Y2Ge2O7 (C2/m) | r2SCAN meta-GGA | computed direct band gap 4.766 eV
hexagonal I1 In2 P1 (P-6m2) | HSE06 hybrid DFT | computed direct band gap 1.273 eV
rhombohedral Be1 Ge1 P2 (R3m) | DFT (PBE) (remark: doubtful: the gap is so narrow that the bands may be crossed or inverted) | computed direct band gap 0.536 eV
GaAlN2 (P3m1), +2% biaxial strain in the (0001) plane, other dimensions held | HSE06@PBE | computed direct band gap 3.592 eV
B1 RbI, at a pressure of 1.5 GPa | PBE0@PBE | computed direct band gap 5.757 eV [experiment: RbI (Fm-3m) at ambient pressure: band gap 6.24 eV (from Wannier series limit, n=1 and 2 lines, optical exciton series)]
zircon-type BiVO4, at a pressure of 3 GPa | HSE06 hybrid DFT | computed direct band gap 3.529 eV
tetragonal Hf1 O8 Ti1 Zr2 (P-42m), +1.5% [001] uniaxial strain | HSE06 hybrid DFT | computed direct band gap 5.084 eV
ScGe2SbSe5 (P3m1), +1.5% uniaxial strain along [1-100] | HSE06 hybrid DFT | computed direct band gap 0.986 eV
tetragonal Ga1 In1 N2 (P-4m2) | DFT (PBE) | computed direct band gap 0.186 eV [experiment: In0.5Ga0.5N (alloy, wurtzite, P63mc): band gap 1.75 eV (film, 295 K, optical absorption)]
AlN (Fm-3m) | GW (G0W0@LDA) | computed direct band gap 7.018 eV [experiment: AlN (F-43m): smallest direct gap 5.93 eV (film, spectroscopic ellipsometry)]
monoclinic Fe1 P1 S3 (C2/m), +2.4% biaxial strain in (001), no Poisson relaxation | rev-vdW-DF2 (remark: not the ground state) | computed direct band gap 0.222 eV
trigonal Mo2 S3 Te1 (P3m1), -1% [11-20] uniaxial strain | HSE06 hybrid DFT | computed direct band gap 1.200 eV
rhombohedral Mg1 O3 Sn1 (R32), +2.4% [11-20] uniaxial strain | GLLB-SC | computed direct band gap 4.660 eV
tetragonal PbTiO3 (P4mm), +3% uniaxial strain along [110], other dimensions held | GW (G0W0@PBE) | computed direct band gap 4.470 eV
trigonal Cd1 Mg3 O4 (P3m1) | DFT (PBE) | computed direct band gap 1.212 eV
cubic I6 Li1 Sb1 Tl2 (Fm-3m) | HSE06 hybrid DFT | computed direct band gap 2.734 eV
tetragonal La1 Nb1 O4 (P-4m2), cell parameters taken from YNbO4 | HSE06@PBE | computed direct band gap 3.191 eV [experiment: unstrained La1 Nb1 O4 (monoclinic fergusonite, C2/c): band gap 4.35 eV (powder, UV-vis diffuse reflectance)]
rock-salt NaH | r2SCAN meta-GGA | computed direct band gap 5.262 eV
orthorhombic Ge1 O8 Si1 Sn2 (Cmm2), biaxially strained by +1.5% in the (010) plane | revPBE | computed direct band gap 0.680 eV
pyrite-type OsS2 | r2SCAN meta-GGA (remark: doubtful: the gap is so narrow that the bands may be crossed or inverted) | computed direct band gap 0.431 eV
tetragonal Al2 Ga1 In1 N4 (P-42m) | optB86b-vdW | computed direct band gap 1.876 eV
rhombohedral Ag2 O11 Ta4 (R-3c), cell parameters taken from Na2Ta4O11 | HSE06 hybrid DFT | computed direct band gap 4.163 eV [experiment: unstrained Ag2 O11 Ta4 (R-3c): band gap 3.9 eV (powder)]
monoclinic HfO2, +1% biaxial strain in (010), no Poisson relaxation | HSE06@PBE | computed direct band gap 5.937 eV [experiment: unstrained HfO2 (monoclinic, P21/c): smallest direct gap 5.61 eV (powder, 300 K, diffuse reflectance)]
Mo1 Se2, 2D form, uniaxial strain εyy = +2%, y in-plane and ⊥ shortest lattice vector | HSE06 hybrid DFT | computed direct band gap 1.959 eV